Crystal & Space group & Functional & Volume [Å³ per atom] & measured \\
\hline
In$_{4}$AlGa$_{3}$As$_{4}$Sb$_{4}$ & R3m & DFT-PBE & 29.8 & - \\
HfZrSe4 & C2/m & PET-OMat-S+D3(BJ) (machine-learned potential) & 24.3 & - \\
SbAs & R3m & DFT (LDA) & 24.6 & SbAs (R-3m): volume = 25.35 Å³/atom (diffraction) \\
rutile-type RuO$_{2}$ & - & DFT-PBE & 10.6 & volume = 10.46 Å³/atom (diffraction) \\
Pb$_{2}$HfZrO$_{6}$ & P4/mmm & DFT-PBEsol & 14.0 & - \\
hexagonal WO3 & P6/mmm & DFT-PBE & 15.3 & volume = 14.99 Å³/atom (diffraction) \\
CaF2-type AuIn$_{2}$ & - & DFT-PBE & 24.9 & volume = 22.91 Å³/atom (diffraction) \\
Pb$_{2}$SSe & R$\bar{3}$m & DFT-PBEsol & 27.0 & - \\